[LDA] Si₄C₃Ge in P4̄m2, neutral fluorine interstitial (Fᵢ), 32-atom cell: density of states within about 0.4 eV of the Fermi level = 0.153 states/eV per atom
[PBEsol] silver copper sulfide AgCuS₂ in P2₁/c: density of states within about 0.2 eV of the Fermi level = 0.381 states/eV per atom
[PBEsol] vanadium cobalt silicide VCoSi in Pnma, (100) surface, 11.8 Å film: work function = 4.92 eV
[PBEsol] potassium iron sulfide KFe₂S₃ in Cmcm (remark: doubtful): lattice constant a = 8.520 Å, lattice constant b = 10.70 Å, lattice constant c = 5.086 Å [experiment: a = 9.041, b = 11.03, c = 5.418 Å (diffraction, on the paper's own axes)]